crystal; symmetry; system; theory; remark; result; expt.
monoclinic TiPtSSe3; C2/m, monoclinic; -; LDA; doubtful: it includes the strain energy of another functional's geometry; ΔHf -0.8 eV per atom; -
tetragonal CaFeCoP2; I-4m2, tetragonal; -; PBE+D2; doubtful: it includes the strain energy of another functional's geometry; ΔHf -0.9 eV per atom; -
L10 NiZn; -; (110) face, 7.7 Å thick; LDA; -; WF 4.4 eV; -
Ta4V; Fmmm; (010) surface, 9.2 Å film; GGA-PBEsol; -; E_surf 2.5 J/m2; -
rhombohedral Ga5AlN6; R3, rhombohedral; Fe on the Ga site (site 1 of 3), dopant: Fe, 10%; r²SCAN; -; "net magnetic moment of the simulation cell (spin only) 5 Bohr magnetons; maximum local spin moment 3.903 Bohr magnetons"; -
Hf2Nb2C2PN; I4/mmm; -; r²SCAN; -; average volume per atom 13 Å³/atom; -
wurtzite GaAs; P63mc, hexagonal; (10-10) face, 10.4 Å thick; PET-OMAD-S (machine-learned potential); -; E_surf 0.6 J/m2; GaAs (F-43m): surface energy = 0.87 J/m² ((110) face, fracture energy, fracture experiments)
Ta2Nb2AsP3; Cm; neutral P vacancy (site 3 of 3), 24-atom cell; GGA-PBE; -; computed energy gap between occupied and unoccupied states 0.000 eV; -
orthorhombic ordered Al0.5Ga0.5H3; Imma, orthorhombic; -; GGA-PBE; doubtful; average volume per atom 12 Å³/atom; -
Hg4TeSe3; P-43m; -; GGA-PBEsol; -; "max. Γ phonon freq. (computed cell) 163.3 1/cm; excess enthalpy over a mechanical mixture of F-43m HgTe and F-43m HgSe 7.761 meV/atom"; -
trigonal SnSi4C3Ge2; P3m1, trigonal; -; LDA; -; average DOS within approximately ±0.4 eV of the Fermi level 0.137 states/eV per atom; -
NaCuSe; P4/nmm; (100) surface, 6.0 Å film; GGA-PBEsol; -; "⟨dNN⟩ 2.530 angstrom; vertical distance between the film's topmost and bottommost nuclei 4.507 angstrom; minimum atomic pair distance r_min 2.368 angstrom"; -
monoclinic In5GaP2As4; Pm, monoclinic; Cd on the In site (site 3 of 5), site fraction 1/10; GGA-PBE; -; "a 7.429 angstrom; lattice constant b 4.212 angstrom; unit-cell edge length c 10.51 angstrom; mean distance between the dopant and its 4 nearest neighbours 2.629 angstrom; per-atom volume change ΔV/V0 -0.474 %"; -
Si; -; -; LDA; -; computed bandgap energy 0.4 eV; band gap = 1.12 eV (adamantine, 300 K)
monoclinic As2S3; P21/c, monoclinic; free-standing 2D crystal, 1 layer thick; PBE+D3(BJ); -; ionization potential (IP) 5.8 eV; -
MgAg2; Immm; (001) surface, 8.8 Å film; r²SCAN; -; average DOS within approximately ±0.2 eV of the Fermi level 0.280 states/eV per atom; -
delta-MoN; P63mc, hexagonal; neutral H in an interstitial position, calculated in a cell of 32 atoms; GGA-PBEsol; -; average DOS within approximately ±0.4 eV of the Fermi level 0.394 states/eV per atom; -
monoclinic ZrO2; P21/c; (001) surface, 5.2 Å film; GGA-PBEsol; -; "⟨dNN⟩ 1.975 angstrom; vertical distance between the film's topmost and bottommost nuclei 4.451 angstrom; minimum atomic pair distance r_min 1.960 angstrom"; -
η-MgZn2; P63/mmc; Pb substituting for Mg, 1 in 12; GGA-PBEsol; -; "a 5.155 angstrom; unit-cell edge length c 8.442 angstrom; mean distance between the dopant and its 16 nearest neighbours 3.115 angstrom; per-atom volume change ΔV/V0 1.987 %"; -
monoclinic Sc4AlInN6; C2/m, monoclinic; -; BLYP; -; ΔHf -1.6 eV per atom; -
Y2In2AlN5; Imm2; -; LDA; doubtful; harmonic average of the effective mass of holes over crystal directions 0.542 m₀; -
hexagonal La2O3; P-3m1, trigonal; (0001) face, 12.1 Å thick; PBE+D3; -; EA 1.4 eV; La2O3 (P-3m1): electron affinity = 1.9 eV
orthorhombic ordered W0.5Mo0.5Te2; Pmn21, orthorhombic; -; PBE+D3(BJ); -; average volume per atom 24 Å³/atom; -
ferroelectric LiNbO3; R3c, rhombohedral; -; GGA-PBE; -; average volume per atom 11 Å³/atom; volume = 10.63 Å³/atom (293 K, diffraction)